Calculated properties

- Al₂CaSi₂ (P-3m1): PBE V/N 21.2 Å3/atom; vs experiment: volume 21.11 Å³/atom (diffraction)
- WTaC2 (P4/mmm): WC mean density of states in a window of roughly ±0.2 eV centred on EF 0.409 states/eV per atom, average vF 8.136 10⁵ m/s
- CoSi₂ (Cmce): r²SCAN mean density of states in a window of roughly ±0.4 eV centred on EF 0.267 states/eV per atom
- Mg₂SSe (P3m1), under 4 GPa: BLYP hole effective mass (harmonic mean over directions) 0.682 m_e
- Al₃As₂Sb (Imm2), uniaxial strain ∥ [100]: +2.4%, transverse dimensions constant: r²SCAN+rVV10 calculated energy band gap 1.39 eV
- TiPbO₃ (R3m), -2% [0001] uniaxial strain: PBEsol a-axis lattice constant 5.581 angstrom, c-axis lattice parameter 6.759 angstrom, crystal density 8.279 g/cm^3, average nearest-neighbor distance 2.003 angstrom, shortest O–neighbor distance in the first coordination shell 1.873 angstrom, distance from oxygen to the furthest atom in its first coordination sphere 2.076 angstrom; vs experiment: unstrained TiPbO3 (tetragonal, P4mm): density 7.999 g/cm³ (single crystal)
- AlB2-type ScB2 (P6/mmm), at 3 GPa: AM05 mean density of states in a window of roughly ±0.2 eV centred on EF 0.311 states/eV per atom, average vF 6.070 10⁵ m/s
- GaAlAs2 (Cm), -0.8% uniaxial strain along [100]: GFN1-xTB (tight binding) V/N 22.7 Å3/atom